CrTa4S8 (#194) was studied in r2SCAN, where its largest spin moment within a sphere equals 2.75 μB and its best other order less best altermagnet equals -97 meV per magnetic atom.
Within r2SCAN+U, BiCo3O8 (#12) is found to have a largest spin moment within a sphere of 1.04 μB and a best other order less best altermagnet of -3.7 meV per magnetic atom.
GaRuSbO6 (P42nm) was studied in r2SCAN, where its largest spin moment within a sphere equals 1.14 μB and its best other order less best altermagnet equals -5.5 meV per magnetic atom.
Within r2SCAN, PbMgNpO6 (#163) is found to have a largest spin moment within a sphere of 1.02 μB.
Ag2SnF8 (#12) was studied in r2SCAN, where its largest spin moment within a sphere equals 0.54 μB.
Within r2SCAN, V2Pd8As (#71) is found to have a largest spin moment within a sphere of 1.81 μB.
Ba2Sr2Y2Cu6O13 (#42) was studied in r2SCAN+U, where its largest spin moment within a sphere equals 0.60 μB, its mean spin splitting in the top 1 eV of filled states equals 0.007 eV, its mean spin splitting in the bottom 1 eV of empty states equals 0.00 eV and its best other order less best altermagnet equals 0.3 meV per magnetic atom.
Y2ZrIn3 (#123) was studied in r2SCAN, where its largest spin moment within a sphere equals 0.28 μB.
La3Co4Ge4 (C2/m) was studied in r2SCAN, where its largest spin moment within a sphere equals 1.58 μB.
CeMg3 (#225) was studied in r2SCAN, where its largest spin moment within a sphere equals 1.13 μB. Experiment gives it an ordered moment of 0.59 μB (cubic BiF3-type, powder, for Ce, neutron diffraction).
Within r2SCAN+U, RbMnZrF7 (Cmcm) is found to have a largest spin moment within a sphere of 4.30 μB.
lacunar spinel GeV4S8 was studied in r2SCAN, where its largest spin moment within a sphere equals 1.38 μB and its best other order less best altermagnet equals -9.8 meV per magnetic atom. Experimentally, it has an ordered moment of 0.5 μB (for V, neutron diffraction).
Nb2Mn3Ir (#12) was studied in r2SCAN, where its largest spin moment within a sphere equals 3.07 μB.
Within r2SCAN, MnFeB3 (#63) is found to have a largest spin moment within a sphere of 2.59 μB.
BaPtCm2O5 (#127) was studied in r2SCAN, where its largest spin moment within a sphere equals 6.31 μB and its best other order less best altermagnet equals -0.4 meV per magnetic atom.
Within r2SCAN, Ti2Mn2Ir2GaGe (#115) is found to have a largest spin moment within a sphere of 3.56 μB, a mean spin splitting in the top 1 eV of filled states of 0.053 eV, a mean spin splitting in the bottom 1 eV of empty states of 0.032 eV, a largest spin polarisation of a current of 7 % and a best other order less best altermagnet of 6.2 meV per magnetic atom.
EuCu2Sb2 (#129) was studied in r2SCAN, where its largest spin moment within a sphere equals 6.87 μB. In experiments on it, the ordered moment is 7.08 μB (for Eu, 0.4 K, neutron powder diffraction).
FeSO3 (#148) was studied in r2SCAN+U, where its largest spin moment within a sphere equals 3.48 μB.
Within r2SCAN, ZrMnPd6 (#123) is found to have a largest spin moment within a sphere of 4.26 μB.
Cr4SnGeC2 (P-6m2) was studied in r2SCAN, where its largest spin moment within a sphere equals 2.15 μB and its best other order less best altermagnet equals -15 meV per magnetic atom.
TaWCo6 (#187) was studied in r2SCAN, where its largest spin moment within a sphere equals 1.18 μB.
Within r2SCAN, TlFeS2 (C2/m) is found to have a largest spin moment within a sphere of 3.18 μB. In experiments on it, the ordered moment is 1.85 μB (for Fe, moment perpendicular to chain).
Mn2SiO4 (#62) was studied in r2SCAN+U, where its largest spin moment within a sphere equals 4.26 μB, its mean spin splitting in the top 1 eV of filled states equals 0.018 eV, its mean spin splitting in the bottom 1 eV of empty states equals 0.005 eV and its best other order less best altermagnet equals 1.6 meV per magnetic atom. As measured, Mn2SiO4 (Pnma) has an ordered moment of 2.56 μB (tephroite, single crystal, for Mn, 20 K, M1 site, antiferromagnetic component, in applied magnetic field, polarized neutron diffraction).
Ba2Ni(PO4)2 (#14) was studied in r2SCAN+U, where its largest spin moment within a sphere equals 1.73 μB and its best other order less best altermagnet equals -1.1 meV per magnetic atom.
Within r2SCAN, YCo5P3 (#62) is found to have a largest spin moment within a sphere of 1.42 μB and a best other order less best altermagnet of -0.8 meV per magnetic atom.
Within r2SCAN, Nb2FeCo3 (P63/mmc) is found to have a largest spin moment within a sphere of 2.73 μB and a best other order less best altermagnet of -109 meV per magnetic atom.
TlAg2MoBr8 (P-1) was studied in r2SCAN+U+rVV10, where its largest spin moment within a sphere equals 2.30 μB.
Within r2SCAN+rVV10, Cs3Sc3NpSe8 (#166) is found to have a largest spin moment within a sphere of 3.06 μB.
Ba2CoTiO6 (C2/m) was studied in r2SCAN+U, where its largest spin moment within a sphere equals 3.00 μB.
Within r2SCAN, GdCuOTe (#129) is found to have a largest spin moment within a sphere of 6.85 μB.
Within r2SCAN, V5Pd4Pt (#123) is found to have a largest spin moment within a sphere of 1.38 μB.
VTeSe (#12) was studied in r2SCAN+rVV10, where its largest spin moment within a sphere equals 1.42 μB.